DFT results

Formula	Symmetry	System	observed	Theory	Calculated band gap [eV]
trigonal Ca2CdTe3	P-3m1, no. 164	in the unit cell of Ca2MgTe3	-	PBEsol	1.1
hexagonal AuRh3	P-6m2, no. 187	in the unit cell of IrRh3	-	HSE06	0.0
Rb2HfIBr5	I4mm	+0.75% shear strain between [110] and [001]	-	r2SCAN0	4.7
HBr phase III	Cmc21, no. 36	-	-	r2SCAN+D3(BJ)	5.3
trigonal In5GaP5As	P3m1, no. 156	(11-20)-plane biaxial strain: -2%	-	HSE06	0.9
rhombohedral MgSiO3	R32, no. 155	at 8 gigapascals	MgSiO3 (enstatite, Pbca) at ambient pressure: band gap 8.8 eV (300 K, normal-incidence specular reflectance)	DD-RSH-CAM	9.8
orthorhombic ordered Ti0.5Zr0.5TaN2	Pmm2, no. 25	-	-	AM05	0.0
monoclinic MgAu2F8	C2/m, no. 12	-	-	TASK	2.4
RhZnCu4	F-43m	on the lattice of RhAuCu4	-	PBEsol	0.0
tetragonal Ti2Cu4Ni2B	I4/mmm, no. 139	-	-	r2SCAN+rVV10	0.0
orthorhombic ordered AlP0.8As0.2	Imm2, no. 44	at 8 gigapascals	-	DD-r2SCANH	2.2
orthorhombic SiS2	Ibam, no. 72	uniaxially strained by -1% along [100]	-	r2SCAN+D3(BJ)	3.1
trigonal MgZn2S3	P3m1, no. 156	(0001)-plane biaxial strain: -0.5%	-	PBEsol	2.3
triclinic V2O5	P-1, no. 2	uniaxially strained by -2% along [100]	unstrained V2O5 (orthorhombic Pmmn): optical gap 2.11 eV (powder, 300 K, UV-vis diffuse reflectance)	DD-r2SCANH	3.6
orthorhombic TiV2Si6	C222, no. 21	-	-	PBEsol	0.0
monoclinic ordered Pb2HgSe2Te0.5S0.5	Cm, no. 8	in the unit cell of Cd4Hg2Se4TeS	-	HSE12	0.8